Calculated properties

ThUPdPt$_{5}$ (space group P4/mmm, tetragonal) by r2SCAN+rVV10 -> average volume per atom 18.1 Å³/atom
Li$_{2}$Al$_{2}$SeS$_{3}$ (space group Pc, monoclinic) by hybrid DFT (HSE06) -> calculated electronic band gap 4.97 eV
BaAl$_{2}$O$_{4}$ (space group Imm2, orthorhombic) by DFT (r2SCAN) -> average volume per atom 14.6 Å³/atom; vs expt.: BaAl2O4 (P6322): volume = 14.82 Å³/atom (diffraction)
Pt8In2Al (space group P4/mmm) by DFT (r2SCAN) -> average volume per atom 16.2 Å³/atom
Li$_{2}$Fe$_{4}$O$_{7}$ (space group P2$_{1}$, monoclinic) by r2SCAN+U -> maximum local magnetic moment 3.72 Bohr magnetons, FM stabilisation energy against the most favourable competing order -287.6 meV per magnetic atom
MnSbF$_{5}$ (space group P$\bar{1}$, triclinic) by r2SCAN+rVV10 -> magnetic moment per atom 0.00 Bohr magnetons per atom
LiCrTe$_{2}$ (space group Fd$\bar{3}$m, cubic) by DFT (r2SCAN) -> average volume per atom 23.6 Å³/atom
Na$_{2}$CaSc$_{2}$S$_{5}$ (space group R3m, rhombohedral) by r2SCAN+rVV10 -> magnetic moment per atom 0.00 Bohr magnetons per atom
ZnWO4 (space group P2/c) by DFT (r2SCAN) -> calculated minimum direct energy gap 3.34 eV
CrOsB8 (space group P21212) by DFT-PBE -> average volume per atom 7.9 Å³/atom
stannite-type Cu$_{2}$ZnSiS$_{4}$ by DFT (r2SCAN) -> K$_{0}$ 88 GPa
Ni$_{3}$CoO$_{4}$ (space group Pm$\bar{3}$m, cubic) by DFT (r2SCAN) -> density ρ 6.79 g/cm^3, energy above the convex hull of competing phases 40 meV atom⁻¹, energy of cohesion 4.89 eV/atom
Zn$_{2}$AsI (space group I$\bar{4}$2d, tetragonal) by r2SCAN+rVV10 -> average volume per atom 26.8 Å³/atom
CaGa$_{2}$Te$_{4}$ (space group I$\bar{4}$, tetragonal) by r2SCAN+rVV10 -> average volume per atom 32.8 Å³/atom
GdRh$_{2}$Al$_{3}$ (space group P6/mmm, hexagonal) by DFT (r2SCAN) -> modulus of elasticity in shear 68.4 GPa, Young's modulus 175 GPa
P4O10 (space group I-43m) by r2SCAN+D4 -> density ρ 2.03 g/cm^3; vs expt.: P4O10 (phase not stated): density = 2300 kg/m³ (298 K)
HfIrAs (space group Pnma, orthorhombic) by DFT (r2SCAN) -> heat of formation -0.87 eV/atom
PbIF (space group I4/mmm) by hybrid DFT (HSE06) -> calculated minimum direct energy gap 3.30 eV
LaAuGe (space group P6$_{3}$mc, hexagonal) by DFT (r2SCAN) -> average volume per atom 24.0 Å³/atom; vs expt.: volume = 23.45 Å³/atom (diffraction)
Cu2MgO2 (space group P41212) by hybrid DFT (HSE06) -> calculated electronic band gap 2.25 eV
NiAl(OH)$_{6}$ (space group P1, triclinic) by r2SCAN+U+rVV10 -> magnetic moment per atom 0.00 Bohr magnetons per atom
Gd$_{2}$MoO$_{6}$ (space group Ccce, orthorhombic) by r2SCAN+rVV10 -> heat of formation -3.19 eV/atom
FeGaSb2O8 (space group Pmmm) by r2SCAN+U -> magnetic moment per atom 0.00 Bohr magnetons per atom
K$_{2}$H$_{2}$S$_{3}$O$_{11}$ (space group C2, monoclinic) by r2SCAN+rVV10 -> density ρ 2.26 g/cm^3, energy above the convex hull of competing phases 35 meV atom⁻¹, energy of cohesion 4.20 eV/atom